Calculated properties

formula & space group & case & theory & remark & result & measured \\
\hline
SbBiSeTe2 & - & sheet & HSE06 hybrid DFT & - & calculated smallest valence-to-conduction band gap at the same k-point 1.423 eV & - \\
β-Co & - & - & DFT (PBEsol) & - & elastic constant C$_{12}$ 192.9 GPa; elastic constant C$_{44}$ 162.7 GPa; maximum site-projected spin moment 1.612 Bohr magnetons; Voigt-Reuss-Hill Poisson ratio ν$_{VRH}$ 0.293; aggregate compressional wave velocity V$_P$ 6.424 km s⁻¹; S-wave velocity of the polycrystalline material 3.475 km s⁻¹ & C12 = 160 GPa (298 K), C44 = 92 GPa (298 K), Poisson's ratio = 0.337 (β (fcc), 298 K); Co (P63/mmc): longitudinal speed of sound = 5.73 km/s (298 K), transverse speed of sound = 3000 m/s; Co (cubic close-packed (fcc), nanocrystalline, Fm-3m): ordered moment = 1.8 μB (film, 21.6 nm, for Co, 300 K, SQUID magnetometry) \\
Ge8 S1 Se7 & Pm & +2.4% biaxial strain in the (001) plane, other dimensions held & rev-vdW-DF2 & - & average nearest-neighbour interatomic distance 2.556 angstrom; shortest S–X distance (X in the first shell) 2.444 angstrom; longest S–neighbour distance in the first coordination sphere 2.511 angstrom & - \\
Mo1 S6 Ta1 W1 & P3m1 & -0.75% biaxial strain in the (0001) plane & r2SCAN+D3(BJ) & - & volume 18.1 Å³/atom & - \\
Na2 O6 Ti1 W1 & P4/mmm & - & r2SCAN meta-GGA & - & unit cell dimension a 3.856 angstrom; c-axis length 7.786 angstrom; crystallographic density D$_x$ 5.359 g/cc; average nearest-neighbour interatomic distance 2.027 angstrom & - \\
Pt2 S2 Se1 Te1 & Cm & -1% uniaxial strain along [100] & DFT-LDA & - & longest Te–neighbour distance in the first coordination sphere 2.639 angstrom; mean strain normal to the load axis 0.222 % & - \\
Hg2O & Pn-3m & - & DFT (PBE) & doubtful & DOS near E$_F$ (about ±0.2 eV) 0.261 states/eV per atom & - \\
Mg3 Na2 Te4 & P$\bar{4}$3m & - & AM05 & - & electron band mass 0.19 mₑ & - \\
Ni3 Sb1 & P6$_3$/mmc & +0.5% biaxial strain in the (0001) plane & DFT (PBEsol) & - & volume 12.5 Å³/atom & unstrained Ni3 Sb1 (Pmmn): volume = 13.02 Å³/atom (diffraction) \\
Al1 Bi1 O6 Sr2 & Fm$\bar{3}$m & at 6 GPa & r2SCAN meta-GGA & doubtful & hole effective mass (harmonic mean over directions) 0.953 mₑ & - \\
Ge2 S5 Sb1 Sc1 & P3m1 & - & DFT-LDA & - & hole effective mass (harmonic mean over directions) 0.540 mₑ & - \\
chalcopyrite CuGaTe$_2$ & - & -1.6% biaxial strain in the (001) plane & PET-OMAD-S (machine-learned potential) & without LO-TO splitting & highest-frequency Γ mode without LO–TO splitting 208 cm-1 & - \\